| crystal | space group | case | method | remark | result | expt. |
|---|---|---|---|---|---|---|
| beta′-MoO3 | P21/c, No. 14 | - | DFT (PBEsol) | - | atomic volume 13.6 Å³ per atom | volume 13.18 Å³/atom (diffraction) |
| zinc-blende BeO | - | - | r2SCAN meta-GGA | - | calculated energy band gap 7.77 eV | BeO (adamantine): band gap 10.5 eV (300 K) |
| rock-salt CdTe | - | (001) in-plane biaxial strain of +0.5% | r2SCAN meta-GGA | - | atomic volume 28.4 Å³ per atom | unstrained CdTe (F-43m): volume 34.01 Å³/atom (diffraction) |
| ordered TaW0.5Mo0.5Se4 | Pmm2, No. 25 | (010) in-plane biaxial strain of +3.6% | PBE+D3(BJ) | - | lattice parameter a 3.472 Å; b lattice parameter 12.45 Å; c 6.024 Å; ρ_calc 8.123 g/cm³; average nearest-neighbor distance 2.575 Å; d_min(Ta–first shell) 2.596 Å | - |
| HgZnSSe | R3m | - | RPBE | - | hole effective mass mh* harmonically averaged over directions 0.129 m₀; Voigt–Reuss–Hill shear modulus 19.34 GPa; VRH Young's modulus 52.06 GPa; elastic stiffness constant C11 88.83 GPa; elastic stiffness constant C12 43.66 GPa | - |
| YLuTa2O8 | C2, No. 5 | under uniaxial strain of +2% in the [010] direction | mBJ | - | calculated energy band gap 5.32 eV | - |
| ordered Ta0.75Nb0.25W0.25Mo0.75 | Cmm2, No. 35 | (001) in-plane biaxial strain of -0.5% | PET-OMAD-S (machine-learned potential) | - | strain energy 0.703 meV per atom; mean in-plane stress (negative in compression) -1.328 GPa | - |
| LuIn3 | Pm-3m, No. 221 | - | r2SCAN meta-GGA | - | DOS near EF (about ±0.2 eV) 0.407 states/eV per atom; Voigt–Reuss–Hill shear modulus 27.23 GPa; VRH Young's modulus 71.26 GPa; elastic stiffness constant C11 98.05 GPa; elastic stiffness constant C12 43.96 GPa; elastic stiffness constant C44 27.36 GPa | - |
| CuAl7 | C2/m, No. 12 | (001) in-plane biaxial strain of -1.2% | DFT (PBEsol) | - | atomic volume 15.2 Å³ per atom | - |
| SnCdSeTe | P4/nmm | - | DFT-LDA | without LO-TO splitting | ω_max(Γ) 123 1/cm | - |
| NbP | P-6m2, No. 187 | (10-10) in-plane biaxial strain of -0.75% | optB88-vdW | without LO-TO splitting | ω_max(Γ) 363 1/cm | unstrained NbP (I41md): highest zone-centre phonon 391 cm⁻¹ (single crystal, Raman at room temperature) |
| ScBi2FeO6 | R3, No. 146 | (0001) in-plane biaxial strain of +1% | HSE06 hybrid DFT | - | calculated energy band gap 3.32 eV | - |
| ordered Nb0.5Ta0.5C | R-3m, No. 166 | - | DFT (PBEsol) | - | DOS near EF (about ±0.2 eV) 0.335 states/eV per atom; average Fermi velocity 7.540 10⁵ m/s | - |
| Ba2SrTi3O9 | Cmmm, No. 65 | (001) in-plane biaxial strain of +1% | r2SCAN meta-GGA | - | electron effective mass m* 0.64 m₀ | - |
| Ti4CN3 | Cmmm, No. 65 | (001) in-plane biaxial strain of -2% | DFT-LDA | - | DOS near EF (about ±0.2 eV) 0.338 states/eV per atom; strain energy 15.91 meV per atom; mean in-plane stress (negative in compression) -14.23 GPa | - |
| ZnAl2O4 spinel | - | (001) in-plane biaxial strain of -1.6% | DFT (PBE) | - | calculated Eg^dir 3.942 eV | - |
| rutile HfO2 | P42/mnm, No. 136 | - | DFT (PBE) | - | atomic volume 12.8 Å³ per atom | HfO2 (P21/c): volume 11.53 Å³/atom (diffraction) |
| MnCdTe2 | R3m, No. 160 | ferromagnetic order | DFT (PBE) | - | largest atomic spin magnetic moment 4.199 Bohr magnetons | - |
| CdMnCl4 | - | atomically thin sheet | PW91 | - | electron affinity χ 4.46 eV | - |
| Cr3PO7 | R3m, No. 160 | - | DFT (PBE) | - | enthalpy of formation -1.92 eV atom⁻¹ | - |
| YNbO4 | Cmmm | - | DFT (PBEsol) | - | atomic volume 13.1 Å³ per atom | YNbO4 (C2/c): volume 12.36 Å³/atom (diffraction) |
| InB7N8 | Cmm2 | - | rev-vdW-DF2 | - | largest In–ligand distance in the first coordination shell 1.890 Å | - |
| BaCa2Ti3O9 | Cmmm | at 6 GPa | DFT (PBE) | - | atomic volume 11.8 Å³ per atom | - |
| Ir4Cd | R-3m, No. 166 | (0001) biaxial strain, ε∥ = +1.5%, ε⊥ = 0 | r2SCAN meta-GGA | - | DOS near EF (about ±0.2 eV) 0.920 states/eV per atom; strain energy 14.25 meV per atom; mean in-plane stress (negative in compression) 9.705 GPa | - |
| CaCdBr4 | P2/m, No. 10 | under uniaxial strain of +3% in the [001] direction, other dimensions fixed | PBE+D3(BJ) | - | lowest ω_opt(Γ) (< 0 if imaginary) 46.86 1/cm; ⟨ε∞⟩ 3.614 | - |
| ReMoSe4 | P21/m, No. 11 | - | PBE+D3(BJ) | - | calculated energy band gap 0.00 eV | - |
| ordered BaZr0.5Ti0.5S3 | P-3m1, No. 164 | (11-20) in-plane biaxial strain of -2.4% | PET-OMat-S (machine-learned potential) | - | strain energy 7.184 meV per atom; mean in-plane stress (negative in compression) -1.993 GPa | - |
| ordered In0.25Ga0.75Se | P3m1, No. 156 | under uniaxial strain of -1.5% in the [11-20] direction | PBE0@PBE | - | calculated energy band gap 2.05 eV | - |
| ordered GaP0.25As0.5Sb0.25 | Amm2, No. 38 | - | DFT (PBEsol) | doubtful: it includes the strain energy of another functional's geometry | enthalpy of formation -0.24 eV atom⁻¹ | - |
| LaFePtGe2 | I-4m2 | - | DFT (PBE) | - | atomic volume 19.1 Å³ per atom | - |
| EuSc2Se4 | Pnma | - | PBE+U | - | total magnetic moment per atom 1.00 Bohr magnetons per atom | - |
| Sn5Si7 | Cm, No. 8 | - | PET-MAD-S 1.6 (machine-learned potential) | - | enthalpy of formation 0.14 eV atom⁻¹ | - |